Simulation summary

a NZnZr3(110) slab (space group Cmcm, #63) (9.5 Å film) was studied in HSE06, where its calculated band gap Eg equals 0.00 eV.
Within HSE06, an Al2Nb3(100) slab (space group P4/mbm, #127) (13.9 Å film) is found to have a calculated band gap Eg of 0.00 eV.
Within r²SCAN+D3(BJ), a CF2Y2(11-20) slab (space group P-3m1, #164) (7.3 Å film) is found to have a calculated band gap Eg of 1.44 eV.
a thortveitite-type As2Ca2O7(110) slab (11.1 Å film) was studied in HISS (remark: doubtful: the cells may differ in a second way, such as a distortion that only some of them made, so their differences needn't come from the stated change), where its calculated band gap Eg equals 6.69 eV.
Ga2Ge2O7 (space group C2/m, #12) was studied in HSE06, where its calculated band gap Eg equals 4.47 eV.
S2Zr (space group Fd-3m, #227) was studied in MS-B86bl, where its calculated band gap Eg equals 0.74 eV. When S2Zr (P-3m1) is measured, the band gap is 1.82 eV.
an AgInSeTe(010) slab (space group Cc, #9) (4.4 Å film) was studied in sX-LDA, where its calculated band gap Eg equals 2.22 eV.
Within HSE06, the (110) surface of Au5Cu (space group P4/mmm) (8.1 Å film) is found to have a calculated band gap Eg of 0.00 eV.
La2Pd4AgGa3 (space group P-4m2) was studied in LDA, where its calculated band gap Eg equals 0.00 eV.
a F2TlV(11-20) slab (space group R-3m, #166) (8.2 Å film) was studied in HSE06, where its calculated band gap Eg equals 0.00 eV.
Within OFR2, BiIn (space group P4/nmm, #129) is found to have a calculated band gap Eg of 0.00 eV.
Within rVV10, NbW2S5Te (space group Cm) is found to have a calculated band gap Eg of 0.00 eV.
Within PBEsol, the (0001) surface of TaNi3 (space group R-3m) (19.2 Å film) is found to have a calculated band gap Eg of 0.00 eV.
Within HSE06, ordered GaAs0.4Sb0.6 (space group I-4m2, #119) is found to have a calculated band gap Eg of 0.71 eV.
CGeMn3 (space group I4/mcm, #140) was studied in HSE06 (remark: doubtful), where its calculated band gap Eg equals 0.00 eV.
Within r²SCAN+SOC, BaCaN2Zn (space group I4mm, #107) is found to have a calculated band gap Eg of 0.87 eV.
Cs2Hg2SnTe4 (space group C2/m, #12) was studied in HSE06, where its calculated band gap Eg equals 0.76 eV.
BiGaO6Te (space group P312, #149) was studied in HSE06, where its calculated band gap Eg equals 3.67 eV. In experiments on BiGaO6Te (P312), the band gap is 3.49 eV (298 K, UV-vis diffuse reflectance).
a NiRhSi4(11-20) slab (space group R-3m, #166) (7.8 Å film) was studied in PBEsol, where its calculated band gap Eg equals 0.00 eV.
The (110) surface of Y2AuAg3 (space group P4mm) (10.4 Å film) was studied in r2SCAN, where its calculated band gap Eg equals 0.00 eV.
an AuMg2Y(010) slab (space group Cmcm, #63) (15.2 Å film) was studied in HSE06, where its calculated band gap Eg equals 0.00 eV.
Within SCAN+rVV10, an In2Mg4N(110) slab (space group I4_1/amd, #141) (7.7 Å film) is found to have a calculated band gap Eg of 0.00 eV.
a LaPt2Zn4(100) slab (space group P4_2/mnm, #136) (11.3 Å film) was studied in PBEsol, where its calculated band gap Eg equals 0.00 eV.
Within HISS, the (001) surface of NbW6Mo5 (space group Immm) (20.1 Å film) is found to have a calculated band gap Eg of 0.00 eV.
Within HSE06, a C4Hf5N(010) slab (space group Immm, #71) (4.6 Å film) is found to have a calculated band gap Eg of 0.00 eV.
Within HSE06, a PRuSr(100) slab (space group P4/nmm, #129) (4.0 Å film) is found to have a calculated band gap Eg of 0.00 eV.
Eu2Ca4Sn3Pb5 (space group C2) was studied in HSE06, where its calculated band gap Eg equals 0.00 eV.
Within HSE06, the (001) surface of MoCo2 (space group Cmcm) (4.1 Å film) is found to have a calculated band gap Eg of 0.00 eV.
Within HISS, an ordered PbSe0.5Te0.5(001) slab (space group I4_1/amd, #141) (9.4 Å film) is found to have a calculated band gap Eg of 0.86 eV. In the lab, bulk PbSe0.5Te0.5 (alloy, Fm-3m) shows a band gap of 0.3 eV (300 K, optical gap).
Within HSE06, the (001) surface of TiRuO3 (space group P21/m) (13.4 Å film) is found to have a calculated band gap Eg of 2.03 eV.
PdGeS (space group Pca21) was studied in HSE06, where its calculated band gap Eg equals 0.48 eV.
a CuNiPd(110) slab (space group I4mm, #107) (3.7 Å film) was studied in r2SCAN, where its calculated band gap Eg equals 0.00 eV.